DFT results

Crystal, Space group, Method, Remark, net magnetic moment per f.u. [μ_B], Highest magnetic moment on any atom [μ_B], measured
cobalt iodide, No. 12, rev-vdW-DF2, open d shells are described poorly without a U; only collinear orders in a small cell were searched, 0.45, 1.58, -
karelianite (vanadium(III) oxide), -, RPBE//rev-vdW-DF2, open d shells are described poorly without a U; only collinear orders in a small cell were searched, 2.28, 1.07, ordered moment = 1.2 μB (for V)
tau-Co23B6, -, r²SCAN+rVV10//rev-vdW-DF2, a lower electronic state may exist; only collinear orders in a small cell were searched, 34.28, 2.12, -
molybdenum trichloride, No. 15, optB88-vdW//rev-vdW-DF2, open d shells are described poorly without a U; only collinear orders in a small cell were searched, 0.00, 1.24, -
m-Nb12O29, -, r²SCAN+rVV10//rev-vdW-DF2, has imaginary modes; open d shells are described poorly without a U; only collinear orders in a small cell were searched, 1.54, 0.21, -
hcp cobalt, No. 194, RPBE//rev-vdW-DF2, only collinear orders in a small cell were searched, 1.61, 1.61, "ordered moment = 1.71 μB (powder, for Co)"
Ni23B6, Fm-3m, rev-vdW-DF2, only collinear orders in a small cell were searched, 1.68, 0.35, -
C15 ZrZn2, -, RPBE//rev-vdW-DF2, only collinear orders in a small cell were searched, 0.93, 0.78, -